DFT (PBE) gives Co$_4$Fe$_3$Ga$_3$Ni$_2$ [P$\bar{3}$m1, No. 164] an energy of formation of -0.2 eV per atom.

DFT (PBEsol) gives crednerite CuMnO$_2$ (+5.4% [001]/[010] shear strain) (remark: not the ground state) a density of states within about 0.2 eV of the Fermi level of 0.111 states/eV per atom, a spin polarisation near the Fermi level of 40.03 %, a largest spin moment on one atom of 3.630 μB, an energy relative to the unstrained cell of 3.043 meV/atom and a shear stress of 1.595 GPa. As measured, unstrained CuMnO2 (C2/m) has an ordered moment of 3.03 μB (for Mn, 4 K, neutron powder diffraction).

EAM (force field) predicts that Co2CuAl [P4/mmm] has a bulk modulus of 112 GPa.

WC gives cobalt monosilicide [F$\bar{4}$3m, No. 216] a density of states within about 0.2 eV of the Fermi level of 0.518 states/eV per atom and a mean Fermi velocity of 5.611 10⁵ m/s.

rev-vdW-DF2 gives NbSe$_2$SnTe$_2$ [P2/m, No. 10] a volume of 28 Å³ per atom.

r²SCAN+rVV10 gives EuPbSeTe [R3m, No. 160] (biaxially strained by +1.5% in the (0001) plane) a net moment of 1.8 μB per atom.

DFT (PBEsol) gives beta′-AgMg (16 GPa) a lattice constant a of 3.119 Å, a density of 7.234 g/cm³, a mean distance to the nearest neighbour of 2.701 Å, a shortest distance from Ag to its first shell of neighbours of 2.701 Å, a longest distance from Ag to its first shell of neighbours of 2.701 Å and a change in volume of -14.25 %. In the lab, AgMg (B2, Pm-3m) at ambient pressure shows a = 3.32 Å. In the lab, AgMg (Pm-3m) at ambient pressure shows a density of 6.042 g/cm³ (single crystal, 298 K).

DFT (PBE) gives FeNi$_4$Pt$_2$ [R$\bar{3}$m, No. 166] ((0001)-plane biaxial strain: -2.4%, cell clamped out of plane) a density of states within about 0.2 eV of the Fermi level of 1.295 states/eV per atom, a spin polarisation near the Fermi level of -70.97 %, a largest spin moment on one atom of 2.824 μB, an energy relative to the unstrained cell of 24.66 meV/atom and a mean in-plane stress, positive in tension of -14.01 GPa.

revTPSS predicts that manganese aluminum [Pm$\bar{3}$m, No. 221] has a net moment of 0.9 μB per atom.

SCAN gives AuCu3-type Pd$_3$Sc a volume of 16 Å³ per atom. Measurements on it find a volume of 15.50 Å³/atom (diffraction).

DFT (PBE) gives Fe$_7$Ge$_6$Sc$_4$ [Im$\bar{3}$m, No. 229] a net moment of 0.4 μB per atom.

DFT (PBE) predicts that cubic potassium antimonide has a volume of 39 Å³ per atom. As measured, it has a volume of 38.29 Å³/atom (diffraction).

DFT (PBE) predicts that NbSi$_4$TaTi$_2$ [Pmmm, No. 47] has a volume of 15 Å³ per atom.

r2SCAN meta-GGA gives BaSrHf2O6 [P4/mmm] (-1.5% biaxial strain in the (001) plane) a volume of 14 Å³ per atom.

r²SCAN+D3(BJ) predicts that niobium oxytrichloride [P4$_2$/mnm, No. 136] (4.5 GPa) has a change in volume of -13.53 %.

rVV10 gives AlBP$_2$ [P$\bar{4}$m2, No. 115] an elastic constant C33 of 226.2 GPa and an elastic constant C44 of 89.77 GPa.

SevenNet-0+D3(BJ) (machine-learned potential) gives Sc5InN6 [C2/m] a volume of 11 Å³ per atom.

r2SCAN meta-GGA predicts that AgAlMn$_2$ [P4/mmm, No. 123] (ferromagnetic (001) sheets with alternating magnetization) has a density of states within about 0.4 eV of the Fermi level of 0.521 states/eV per atom and a largest spin moment on one atom of 3.289 μB.

DFT-LDA predicts that InGaSe2 [R3m] (-1% biaxial strain in the (0001) plane) has an energy relative to the unstrained cell of 1.615 meV/atom and a mean in-plane stress, positive in tension of -1.032 GPa.

SCAN gives MoRuV$_2$ [Fm$\bar{3}$m, No. 225] (3 GPa) a density of states within about 0.2 eV of the Fermi level of 0.392 states/eV per atom.

MACE-MPA-0+D3(BJ) (machine-learned potential) predicts that Bi2SeTe2 [R3m] has an energy of formation of -0.3 eV per atom. When Bi2SeTe2 (R-3m) is measured, the formation enthalpy is -102 kJ/mol (at 298 K, by electromotive force measurements).

Tersoff (force field) gives Ge$_9$Si [R3m, No. 160] (biaxially strained by +2.4% in the (0001) plane) a volume of 23 Å³ per atom.

DFT-LDA gives HfPb$_3$S$_9$Zr$_2$ [P3m1, No. 156] a hole mass (harmonic mean over directions) of 0.775 m_e.

DFT (PBEsol) predicts that AlInO$_3$ [R3c, No. 161] has a mean electron mass of 0.28 electron masses.

EAM (force field) predicts that gamma-TiCu [P4/nmm] (+0.75% biaxial strain in the (001) plane) has a volume of 15 Å³ per atom. In the lab, unstrained TiCu (P4/nmm) shows a volume of 14.22 Å³/atom (diffraction).

PBE+U predicts that CrK$_2$O$_{15}$Ta$_5$ [Cmmm, No. 65] has an energy of formation of -3.1 eV per atom.

DFT (PBE) gives SnSi5Ge6 [Cm] (+1.2% uniaxial strain along [100]) (remark: doubtful: the gap is so narrow that the bands may be inverted) a mean electron mass of 0.14 electron masses.

PBE0 gives Mg$_2$SSe [P3m1, No. 156] a theoretical band gap of 4.4 eV.

r2SCAN meta-GGA predicts that MgO$_5$Zn$_4$ [I$\bar{4}$m2, No. 119] has a lattice constant a of 3.228 Å, a lattice constant c of 22.75 Å, a density of 5.127 g/cm³ and a mean distance to the nearest neighbour of 1.972 Å.

PBEsol+D3 gives Al2InN3 [P-3m1] (-1% biaxial strain in the (0001) plane) a mean electron mass of 0.36 electron masses.

HSE06@PBE predicts that a freestanding sheet of In$_6$S$_2$Se$_3$Te (biaxially strained in plane by +1.2%) has a theoretical band gap of 1.9 eV.

r2SCAN meta-GGA predicts that Ge$_5$Si$_{11}$ [Pm, No. 6] (biaxially strained by -0.5% in the (001) plane) has a volume of 21 Å³ per atom.